Calculated properties

Compound & Space group & System & measured & Theory & Volume [Å^3/atom] \\
\hline
Rh5Pb3 & Cmmm & - & - & DFT (r2SCAN) & 17.2 \\
CoNiCu & Imm2 & - & - & EAM (force field) & 11.3 \\
SrPdCl4 & I4/mcm & - & - & DFT (r2SCAN) & 25.5 \\
Ga2NP & R3m & -2% [1-100] uniaxial strain & - & DFT-PBEsol & 15.4 \\
Sc2PbSnO6 & R3 & +2% (0001) biaxial strain & - & optB88-vdW & 13.5 \\
TiSiC2 & P-4m2 & - & - & DFT-PBEsol & 11.6 \\
antifluorite sodium selenide & - & - & volume = 26.31 Å³/atom (diffraction) & DFT-PBEsol & 26.0 \\
HfZrTiS6 & Cm & - & - & rVV10 & 21.9 \\